According to vdW-DF-cx, BiSiTe3 in P-31m has a calculated least direct gap of 0.56 eV. Experimentally, BiSiTe3 (R-3) has a band gap of 0.25 eV (infrared absorption edge).
According to r2SCANh, In2Ge2O7 in Fd-3m has a calculated least direct gap of 3.07 eV, a calculated band gap with spin-orbit coupling of 3.03 eV, a density of 7.08 g/cm³ and an energy above competing phases of -6 meV/atom. When In2Ge2O7 (C2/m) is measured, the band gap is 4.43 eV.
At the HSE06 level, KTbGeS4 in P21 (remark: 4f levels left out) shows a calculated least direct gap of 3.55 eV.
At the HSE06 level, potassium sodium titanium oxide (KNaTiO3) in C2/c shows a calculated least direct gap of 5.47 eV.